Computed values

GGA-PBEsol gives a sheet of PbBr2 a unit-cell parameter a of 4.373 Å, an average nearest-neighbor distance ⟨dNN⟩ of 3.026 Å and a vertical distance between the top and bottom atoms of 3.337 Å.

LAK gives tetragonal TiTaC2 (space group P4/mmm) a heat of formation of -0.89 eV/atom.

GGA-PBE predicts that FeB-type TiB has a density of states within about 0.2 eV of the Fermi energy of 0.512 states/eV per atom.

GGA-PBEsol predicts that NaCl-type HgTe has a bulk modulus of 60 GPa. Experiment gives HgTe (F-43m) a bulk modulus of 42.3 GPa.